At the DFT (r2SCAN) level, the (001) surface plane of Au₂NiLa (Cmcm) (15.0 Å thick film) shows a WF of 4.33 eV. According to DFT (r2SCAN), V₂TiHf₂S₁₀ (P-3m1) has a density of states N(E) averaged over approximately EF ± 0.4 eV of 0.319 states/eV per atom, a spin polarization near the Fermi level of 79.49 % and a highest spin moment of any atom of 1.249 μB. At the DFT (r2SCAN) level, IrPd3As8 (R-3) shows a density of states N(E) averaged over approximately EF ± 0.4 eV of 0.308 states/eV per atom. At the DFT-PBEsol level, a sheet of SnZrS₂Se₂ (in-plane strain εxx = εyy = -0.5%) (remark: doubtful) shows a WF of 6.05 eV. At the r²SCAN+rVV10 level, a sheet of SnGeTe₂ (R3m) (thickness 1 layer) (remark: doubtful) shows an ionization potential of 4.91 eV. At the r²SCAN+D3(BJ) level, the point defect V_Te⁰ (site 1 of 5) in PtSeTe (P3m1) (45-atom host supercell, chemical potentials taken from the elemental phases) shows an E_f of 1.87 eV. According to DFT-PBEsol, the point defect P_S (site 7 of 9) in Zr₂Hf₃S₉Se (P3m1) (1/27 substitution) has a calculated max. energy gap near EF of 0.228 eV and a calculated highest occupied to lowest unoccupied eigenvalue gap of 0.000 eV. According to DFT-PBEsol, FeCrNb₄B₄ (P4/m) has an enthalpy of formation of -0.69 eV/atom. According to PET-OMAD-S (machine-learned potential), In9GaSn2 (Pmmm) (remark: doubtful: it relaxed to a cell whose proportions differ from the given one's by over 8%) has a K0 of 43 GPa. At the hybrid DFT (HSE06) level, TiP4 (Cmmm) shows a Debye temperature ΘD from the average sound velocity of 591.5 K. At the SevenNet-l3i5 (machine-learned potential) level, RhNiCo₂W₂ (C2) shows a Γ-point frequency of the computational cell's topmost phonon branch of 221.8 cm⁻¹. At the AM05 level, the (101) surface plane of In₄Mg₄Ba₅ (C2/m) (14.1 Å thick film) shows a density of states N(E) averaged over approximately EF ± 0.2 eV of 0.842 states/eV per atom. At the hybrid DFT (HSE06) level, the (100) surface plane of LiZnPO₄ (lithium zinc phosphate) (I-4) (9.5 Å thick film) shows a mean NN distance of 1.637 Å, a z_max − z_min of the slab's atomic positions of 8.896 Å and a shortest nearest-neighbor distance of 1.487 Å. At the M06-2X level, the point defect Te_Cd⁰ (site 4 of 6) in Cd₂STe (P3m1) (simulation box of 36 atoms) shows a calculated max. energy gap near EF of 3.229 eV and a calculated highest occupied to lowest unoccupied eigenvalue gap of 3.229 eV. At the hybrid DFT (HSE06) level, the (100) surface plane of Pd₂AsTe (P2₁/c) (8.1 Å thick film) shows a density of states N(E) averaged over approximately EF ± 0.2 eV of 0.289 states/eV per atom. According to rVV10, a neutral S vacancy (site 7 of 7) in Hf2Sn2S7Se (Pm) (24-atom cell, from the pure elements) has an E_f of 1.81 eV. According to DFT-PBEsol, a (110) film of Ir₄Cr (thickness ≈ 8 Å, indexed as {210} in the underlying cubic cell, Ni substituted for the outermost Ir) has a net spin moment of 0.22 μ_B/atom. According to MS1, the (100) surface of TaPd (P4/nmm) (9.8 Å film) (remark: doubtful: it includes the strain energy of another functional's geometry) has a γ_surf of 2.66 J/m^2. At the DFT (r2SCAN) level, the (10-10) surface of Cd2ZnS3 (P63mc) (6.9 Å film) shows an electron affinity (EA) of 3.99 eV. According to DFT (r2SCAN), the (11-20) surface plane of CoLa₂Si (R3m) (8.1 Å thick film) has an ionization potential of 2.94 eV. At the DFT-PBEsol level, SrSnS2 (P21/m) shows a calculated Eg (direct) of 0.595 eV. At the hybrid DFT (HSE06) level, the (010) surface of Zr2Co2Al (Immm) (13.0 Å film) shows a calculated bandgap of 0.00 eV. At the hybrid DFT (HSE06) level, the (11-20) surface plane of IrTiGe (P-6m2) (4.2 Å thick film) shows a calculated bandgap of 0.00 eV. Measurements on bulk IrTiGe (Pnma) find a band gap of 0 eV (a metal, no gap). According to DFT (r2SCAN), a (100) film of HfPd2Cu (about 8 Å thick ({110} on the underlying tetragonal axes), with Li for the outermost Cu) has a density of states N(E) averaged over approximately EF ± 0.2 eV of 0.741 states/eV per atom. According to PBEsol+D3, the (100) surface plane of Al₂GaIn₂Sb₅ (I-4m2) (8.9 Å thick film) (remark: doubtful: it includes the strain energy of another functional's geometry) has a γ_surf of 0.68 J/m^2. At the DFT-PBEsol level, TiFeSi (Pnma) shows a Debye temperature ΘD from the average sound velocity of 590.8 K. At the hybrid DFT (HSE06) level, the (100) surface plane of CoY₃ (Pnma) (3.4 Å thick film) (remark: doubtful: it includes the strain energy of another functional's geometry) shows a γ_surf of 1.05 J/m^2. According to hybrid DFT (HSE06), SnCr₄ (I4/m) has a density of states N(E) averaged over approximately EF ± 0.4 eV of 0.403 states/eV per atom. At the AM05 level, IrV₃TiZr (R3m) shows a volume of 15.3 A^3/atom. At the DFT (r2SCAN) level, Cu substituting for Fe in Co2FeAl (Fm-3m) (1 in 8) shows a density of states N(E) averaged over approximately EF ± 0.4 eV of 0.396 states/eV per atom, a spin polarization near the Fermi level of -11.43 %, a M_tot per cell of 38.94 μB and a highest spin moment of any atom of 2.981 μB. At the HSE03 level, the (100) surface of YbAu2Si2 (I4/mmm) (4.3 Å film) (remark: doubtful: it includes the strain energy of another functional's geometry) shows a γ_surf of 1.01 J/m^2. At the MS2 level, the (11-20) surface plane of NbTaC (P3m1) (7.8 Å thick film) shows a density of states N(E) averaged over approximately EF ± 0.2 eV of 0.593 states/eV per atom.